Task: estimate the DFT-r2SCAN result for Ga2ReO6 (P4_2/mnm).
Answer: maximum atomic magnetic moment μ_max 0.43 Bohr magnetons, Js 0.00 T and magnetic energy difference ΔE = E_other − EFM (lowest-energy other order) -40 meV per magnetic atom

Task: estimate the DFT-r2SCAN result for Cs4Co2Fe2O9 (P-3).
Answer: calculated band gap 1.43 eV

Task: estimate the DFT-r2SCAN result for CsCaAs (P4/nmm).
Answer: density 3.69 g/cm3

Task: estimate the DFT-HSE06 result for Li2TeI6 (P-31m).
Answer: calculated min. direct gap 2.33 eV

Q: What does r²SCAN+rVV10 give for RbTiBr3 (P6_3/mmc)?
A: The maximum atomic magnetic moment μ_max is 1.44 Bohr magnetons and the Js is 0.00 T.

Q: What does an optimally tuned hybrid with spin-orbit coupling give for cubic BaZrO3 (Pm-3m)?
A: The calculated band gap is 5.26 eV.
In experiments on it, the band gap is 5.3 eV (cubic perovskite).

Task: estimate the DFT-HSE06 result for PbF2 (P-62c).
Answer: calculated band gap 5.05 eV
In the lab, PbF2 (phase not stated) shows a band gap of 5.8 eV (300 K).

Task: estimate the DFT-r2SCAN result for BaMnAsH (P4/nmm).
Answer: average volume per atom 21.8 A^3/atom

Task: estimate the PBEsol+DMFT at 600 K with a fixed double counting, paramagnetic result for Zr2V3Al (P63/mmc) (double counting: fixed, kelvin: 600).
Answer: band gap of the paramagnetic state from DMFT 0.0 eV, DMFT quasiparticle mass enhancement m*/mb 1.3, electronic specific heat coefficient γ per formula unit from dynamical mean-field theory 33.9 mJ/(mol K²), largest long-lived local moment along one axis in paramagnetic DMFT 0.5 Bohr magnetons and highest DMFT-calculated instantaneous local moment along the quantization axis 2.00 Bohr magnetons

Task: estimate the r²SCAN+rVV10 result for CsSrI3 (Pnma).
Answer: density 4.35 g/cm3 and cohesive energy per atom 3.33 eV/atom
When CsSrI3 (Cmcm) is measured, the density is 4.25 g/cm³ (single crystal, Eu-doped).

Task: estimate the DFT-r2SCAN result for LuTaO4 (I41/a).
Answer: density 9.80 g/cm3 and cohesive energy per atom 7.45 eV/atom
Experimentally, LuTaO4 (phase not stated) has a density of 9.75 g/cm³.

Q: What does DFT-PBE give for α-Li3AlH6?
A: The calculated min. direct gap is 3.86 eV.

Q: What does r²SCAN+rVV10 give for K2ZrSnS4 (P2/c)?
A: The energy change ΔE on losing sulfur as a solid is 1.11 eV per S atom and the first-step mass loss due to S release is 7.7 %.

Q: What does DFT-PBE give for NbSn2 (Fddd)?
A: The modulus of elasticity in shear is 48 GPa and the E-modulus is 123 GPa.

Q: What does DFT-r2SCAN give for AlRuReO6 (P42nm)?
A: The density is 7.61 g/cm3, the formation energy with respect to competing phases is 26 meV atom⁻¹ and the cohesive energy per atom is 5.81 eV/atom.

Task: estimate the r²SCAN+rVV10 result for Cd3GaSb3 (P212121).
Answer: calculated min. direct gap 0.45 eV

Task: estimate the r²SCAN+rVV10 result for ScBC (P6_3/mmc).
Answer: net magnetic moment μ 0.00 μB per atom

Task: estimate the DFT-r2SCAN result for NaAuS (Fddd).
Answer: density 6.14 g/cm3, formation energy with respect to competing phases -16 meV atom⁻¹ and cohesive energy per atom 3.27 eV/atom

Q: What does r²SCAN+rVV10 with independent particles and HSE06's gap, at 589 nm give for EuSO4 (I4_1/a) (gap: HSE06, wavelength: 589, thickness: 500)?
A: The sub-direct-gap refractive index n(589 nm) is 1.77 and the birefringence Δn at 589 nm for a photon energy below the direct gap is 0.013.

Task: estimate the DFT-r2SCAN result for Ba5Al9 (R-3m).
Answer: average volume per atom 28.0 A^3/atom

Task: estimate the DFT-HSE06 result for BaTiSe3 (Cmc2_1).
Answer: calculated band gap 0.05 eV
Measurements on BaTiSe3 (P31c) find a band gap of 0.2 eV (lowest absorption edge in polarised infrared transmission).

Task: estimate the DFT-r2SCAN result for V6O13 (Cm).
Answer: density 3.82 g/cm3, formation energy with respect to competing phases 43 meV atom⁻¹, cohesive energy per atom 5.97 eV/atom and density of states at the Fermi energy 0.31 per eV per atom
As measured, V6O13 (monoclinic, C2/m) has a density of 3.9 g/cm³.

Task: estimate the DFT-r2SCAN result for BaPuO3 (Pm-3m).
Answer: average volume per atom 17.0 A^3/atom
Experimentally, BaPuO3 (Pnma) has a volume of 16.84 Å³/atom (diffraction).

Q: What does r²SCAN+rVV10 give for CsVCl2F (Cmcm)?
A: The density is 3.70 g/cm3 and the cohesive energy per atom is 4.25 eV/atom.

Task: estimate the LAK result for NaAlSi (Pnma).
Answer: density 2.24 g/cm3

Q: What does r²SCAN+rVV10 give for YBr (P2_1/m)?
A: The average volume per atom is 28.9 A^3/atom.

Task: estimate the DFT-r2SCAN result for orthorhombic perovskite SrSnO3 (Pnma).
Answer: density 6.37 g/cm3, formation energy with respect to competing phases -39 meV atom⁻¹ and cohesive energy per atom 5.20 eV/atom
Experimentally, SrSnO3 (Pnma) has a density of 6.56 g/cm³ (orthorhombic, powder, X-ray density).

Task: estimate the DFT-PBE result for black P.
Answer: average volume per atom 21.3 A^3/atom
Measurements on P (Cmce) find a volume of 19.03 Å³/atom (293 K, diffraction).

Task: estimate the DFT-r2SCAN result for EuCr2As2 (I4/mmm).
Answer: modulus of elasticity in shear 31.4 GPa and E-modulus 80 GPa

Q: What does DFT-r2SCAN give for AgYTe2 (R-3m)?
A: The average volume per atom is 29.3 A^3/atom.

Q: What does HSE06 with spin-orbit coupling give for BaHfN2 (P4/nmm)?
A: The minimum direct gap minus fundamental gap from HSE06 with spin-orbit coupling is 0.00 eV and the Eg(HSE06) − Eg(HSE06+SOC) is 0.07 eV.

Task: estimate the DFT-r2SCAN result for Ca2FeF6 (P-3m1).
Answer: density 3.69 g/cm3, formation energy with respect to competing phases 48 meV atom⁻¹ and cohesive energy per atom 5.14 eV/atom